Simulation summary

orthorhombic Ag2AsInS4 (#39) was studied in DFT (PBEsol) (remark: doubtful), where its CBM effective mass equals 0.46 m₀.
trigonal Ge3NiPt2Zr3 (#156) (+1% (11-20) biaxial strain, out-of-plane dimension fixed) was studied in hybrid DFT (HSE06) (remark: doubtful), where its CBM effective mass equals 0.90 m₀.
Within vdW-DF-cx, orthorhombic Mg4SSe3 (#38) (+2.4% (001) biaxial strain) is found to have a CBM effective mass of 0.21 m₀.
Within DFT (r2SCAN), trigonal Ga2In5N8Sc (#156) is found to have a CBM effective mass of 0.12 m₀.
As measured, ZnTe (F-43m) has an electron mass of 0.13 m_e. Within TASK, trigonal zinc telluride (ZnTe) (#164) is found to have a CBM effective mass of 0.20 m₀.
trigonal Mg3S2Se4Zn3 (#156) was studied in TASK, where its CBM effective mass equals 0.24 m₀.
monoclinic Ag2As2AuK3 (#12) (+1.2% (001) biaxial strain) was studied in DFT (r2SCAN), where its CBM effective mass equals 0.29 m₀.
C10H8As3O6V (C2) was studied in r2SCAN+D3(BJ), where its CBM effective mass equals 1.03 m₀.
Within DFT (r2SCAN), K2AlGaS4 (C2) is found to have a CBM effective mass of 0.43 m₀.
Within rev-vdW-DF2, monoclinic H4Pb (#15) (under 2 GPa pressure) is found to have a CBM effective mass of 0.59 m₀.
tetragonal In3NaSb2Te2 (#115) was studied in SCAN+rVV10 (remark: doubtful: the gap is so narrow that the bands may be inverted), where its CBM effective mass equals 0.05 m₀.
monoclinic C26H16O2 (#14) (+3% (010) biaxial strain, out-of-plane dimension fixed) was studied in rVV10, where its CBM effective mass equals 1.85 m₀.
Within AM05, rhombohedral F6HgPt (#148) is found to have a CBM effective mass of 2.02 m₀.
tetragonal CdGeRb2Se4 (#82) (+4.5% [100]/[001] shear strain) was studied in SOGGA11, where its CBM effective mass equals 0.70 m₀.
Within rVV10, C18H8N4O2 (C2/m) (at 6 GPa) (remark: doubtful) is found to have a CBM effective mass of 1.43 m₀.
Within r2SCAN+D3(BJ), C3IN (P21/m) (at 3 GPa) is found to have a CBM effective mass of 0.65 m₀.
cubic CaO6PRaSc (#216) (cell parameters taken from RaCaScSbO6) was studied in DFT (r2SCAN) (remark: doubtful), where its CBM effective mass equals 0.70 m₀.
Within r2SCAN+rVV10, rhombohedral Ga3N2Sb (#155) is found to have a CBM effective mass of 0.53 m₀.
Within DFT (PBEsol), tetragonal Ba3GeS4 (#123) is found to have a CBM effective mass of 0.26 m₀.
Within DFT (PBEsol), a 2D slab of Mo2S2SeTe (biaxially strained in plane by +0.8%) is found to have a CBM effective mass of 0.54 m₀.
Within PBEsol+D3, CaAg2SnS4 (I-42m) is found to have a CBM effective mass of 0.22 m₀.
Within PBEsol+D3, monoclinic Br3S (#8) (remark: doubtful) is found to have a CBM effective mass of 2.11 m₀.
Within GLLB-SC, monoclinic AlGa2P3 (#8) (remark: doubtful) is found to have a CBM effective mass of 0.30 m₀.
tetragonal Br5Cs2HfI (#107) (+1% (110) biaxial strain) was studied in DFT (PBEsol) (remark: doubtful), where its CBM effective mass equals 1.34 m₀.